DFT results

Compound  Symmetry  Case  Functional  Theoretical VBM–CBM gap [eV]  experimental value
orthorhombic Tl3PS4  Pnma  using the r2SCAN-rVV10 relaxed structure  r2SCANh  2.7  band gap 2.2 eV (from P K emission and absorption edges, error 0.3 eV, X-ray emission and absorption)
hexagonal BiTeCl  P63mc  using the r2SCAN-rVV10 relaxed structure  HLE17  1.7  band gap 0.7 eV (polar hexagonal layered, optical spectroscopy)